Calculated properties

NaO in P63/mmc, at 3 GPa
functional: DFT-r2SCAN
remark: without LO-TO splitting
highest Γ-point phonon frequency: 796 cm⁻¹
measured: NaO (P-62m) at ambient pressure: highest zone-centre phonon = 794 cm⁻¹ (powder, Raman)

TaRuCu4 in F-43m
functional: MACE-MPA-0 (machine-learned potential)
remark: without LO-TO splitting
highest Γ-point phonon frequency: 318 cm⁻¹

hexagonal Mn-Au compound MnAu5 in P-62m, 3 GPa
functional: DFT-HSE06
remark: without LO-TO splitting
highest Γ-point phonon frequency: 172 cm⁻¹

orthorhombic Cd2Sn2S3Te in Amm2, same cell size and shape as Pb2Sn2S3Te
functional: r2SCAN+rVV10
remark: without LO-TO splitting
highest Γ-point phonon frequency: 247 cm⁻¹

cubic Co-Ga-Sn compound CoGaSn in F-43m
functional: N12
remark: without LO-TO splitting
highest Γ-point phonon frequency: 215 cm⁻¹

orthorhombic CaB2O4 in Cccm
functional: DFT-PBEsol
remark: without LO-TO splitting
highest Γ-point phonon frequency: 1233 cm⁻¹

Pb5GeSe6 in C2/m
functional: MACE-MPA-0 (machine-learned potential)
remark: without LO-TO splitting
highest Γ-point phonon frequency: 142 cm⁻¹

tetragonal zirconium aluminum selenide (ZrAlSe) in P4/nmm
functional: PET-OMat-S (machine-learned potential)
remark: without LO-TO splitting
highest Γ-point phonon frequency: 365 cm⁻¹

Ag2ZnSiS4 in Pmn21, -2% biaxial strain in the (001) plane
functional: DFT-PBEsol
remark: without LO-TO splitting
highest Γ-point phonon frequency: 530 cm⁻¹

cubic La-Ca-Au compound La3CaAu in Pm-3m
functional: MACE-MPA-0 (machine-learned potential)
remark: without LO-TO splitting
highest Γ-point phonon frequency: 127 cm⁻¹

In3Al3NP5 in P3m1, at 3 GPa
functional: DFT-r2SCAN
remark: without LO-TO splitting
highest Γ-point phonon frequency: 540 cm⁻¹

Sn2Cd2STe2Se in Pm
functional: rVV10
remark: without LO-TO splitting
highest Γ-point phonon frequency: 160 cm⁻¹